Simulation summary

crystal & space group & case & method & result & experiment \\
\hline
Sn3SeS2 & C2/m & - & HSE & average volume per atom 25.2 Å³ per atom & - \\
TiIrCoGe & I-4m2 & - & HSE & calculated band gap 0.00 eV & - \\
rhombohedral potassium niobium oxide & - & - & r²SCAN & average volume per atom 13.0 Å³ per atom & KNbO3 (P4mm): volume 12.98 Å³/atom (diffraction) \\
Al2Se5 & I4/m & -1% (001) biaxial strain & r²SCAN+D3(BJ)-ATM & calculated direct band gap 2.185 eV & - \\